DFT results

formula; symmetry; system; lab value; theory; atomic volume [Å³/atom]
CoSe4V2; C2/m; -; -; r2SCAN; 18.9
CuBr2Cl4; C2/m; -; -; PBE; 42.6
CdK2O2; Pbcn; -; volume = 19.20 Å³/atom (diffraction); r2SCAN; 19.1
SrZnBi2; I4/mmm; -; -; r2SCAN; 30.0
Cs2LaLuO4; P-3m1; -; -; r2SCAN+rVV10; 19.2
magnesium scandium selenide; Imma; -; -; r2SCAN; 23.2
CrO3Ti; R3c; -; -; r2SCAN+rVV10; 9.9
Au2BInSe4; I222; -; -; r2SCAN+rVV10; 23.1
O5STh3; P-3m1; -; -; r2SCAN+rVV10; 16.9
LiV4O8; Pm; -; -; r2SCAN+U; 10.4
BiLiO4Pd2; P4/nmm; -; volume = 13.00 Å³/atom (diffraction); PBE; 13.5
L12 MnZn3; Pm-3m; -; volume = 14.38 Å³/atom (diffraction); r2SCAN; 13.8
BaCu2Mg2Sn2; R-3m; -; -; r2SCAN; 23.7
barium metagermanate; P63mc; spin polarisation off; -; r2SCAN+U+rVV10; 13.9
Co2KO5Y; P-421m; -; -; r2SCAN+U; 12.3
rock-salt palladium monohydride; -; -; volume = 8.12 Å³/atom (diffraction); r2SCAN; 8.6
strontium nitride chloride; R-3m; -; volume = 22.81 Å³/atom (diffraction); r2SCAN; 23.0
B26O40Pb; C2; -; -; HSE06; 12.5
F2O3S2; P1; -; -; r2SCAN+D4; 17.5
spinel MnFe2O4; Fd-3m; -; volume = 10.96 Å³/atom (diffraction); r2SCAN+U; 11.1
BaO6Pa2; P63/mcm; -; -; r2SCAN; 18.9
PdTi; P21/m; -; PdTi (Pm-3m): volume = 16.08 Å³/atom (diffraction); PBEsol; 15.1
IrMn3N; P63/mmc; -; IrMn3N (Pm-3m): volume = 11.98 Å³/atom (diffraction); r2SCAN; 12.1
Ba2AsI; R-3m; -; -; r2SCAN+rVV10; 41.2